First-principles data

ordered Mg₀.₇₅Zn₀.₂₅O [Pm3̄m, cubic] (+1.6% (001) biaxial strain) was studied in DFT (LDA), where its V/N equals 9.5 Å3/atom.

Within GFN1-xTB (tight binding), Ga₅AlN₆ (gallium aluminum nitride) [P31m, trigonal] (+1.5% (0001) biaxial strain) is found to have a V/N of 13.1 Å3/atom.

Within PBEsol+D3(BJ), indium monophosphide is found to have a V/N of 24.7 Å3/atom. Experimentally, it has a volume of 25.41 Å³/atom (diffraction).

Within DFT-PBE, Lu4AlNbO10 [Cc] is found to have a m_h* (harmonic average over directions) of 6.706 m0.

B2 lithium chloride was studied in r²SCAN+D4, where its E − E_rocksalt equals 306.4 meV/atom.

monoclinic hafnium(IV) oxide was studied in optB88-vdW, where its electron effective mass m* equals 1.31 m0.

HfPtSe₄ (hafnium platinum selenide) [P2/m, monoclinic] (+1.5% (100) biaxial strain) was studied in rev-vdW-DF2, where its E_strained − E_unstrained equals 3.781 meV/atom and its direction-averaged in-plane stress σ_ip (positive for tension) equals 1.675 GPa.

CdSnSe₂ (cadmium tin selenide) [P4/nmm, tetragonal] was studied in DFT (r2SCAN) (remark: doubtful: it includes the strain energy of another functional's geometry), where its enthalpy of formation equals -0.28 eV atom⁻¹.

Within PBE+D3(BJ), Cu2Cl3 [R-3c] is found to have a net magnetic moment μ of 0.20 μB/atom.

Within PET-MAD-S 1.6 (machine-learned potential), InBAsBi [R3m] (remark: without LO-TO splitting) is found to have a highest phonon wavenumber at q = 0 (without LO–TO splitting) of 592 cm-1.

Within DFT-PBEsol, cubic perovskite lanthanum aluminium oxide (-2% (111) biaxial strain) is found to have an electron effective mass m* of 0.52 m0.

Within DFT (r2SCAN), intermetallic FePt₂Ni₉ [P4/mmm, tetragonal] is found to have a mean density of states in a window of roughly ±0.4 eV centred on E_F of 1.010 states/eV per atom, a spin polarisation near the Fermi level of -67.26 % and a largest atomic spin magnetic moment of 3.347 Bohr magnetons.

ditantalum pentoxide [Cmmm, orthorhombic] (ε = +1.6% along [100], all other strain components zero) was studied in GLLB-SC (remark: doubtful), where its electron effective mass m* equals 0.54 m0.

Within DFT (r2SCAN), magnesium metaniobate [Pbcn, orthorhombic] (remark: doubtful: it includes the strain energy of another functional's geometry) is found to have an enthalpy of formation of -2.90 eV atom⁻¹. When MgNb2O6 (Pbcn) is measured, the formation enthalpy is -2576 kJ/mol (powder, DSC heat of reaction of MgO with Nb2O5).

Within DFT-PBEsol, GaAlPAs [Pmm2, orthorhombic] (-0.5% (001) biaxial strain) is found to have an E_strained − E_unstrained of 0.452 meV/atom and a direction-averaged in-plane stress σ_ip (positive for tension) of -0.622 GPa.

intermetallic Eu₂Co₁₅Ga₂ [R3̄m, rhombohedral] was studied in PBE+U, where its largest atomic spin magnetic moment equals 6.720 Bohr magnetons.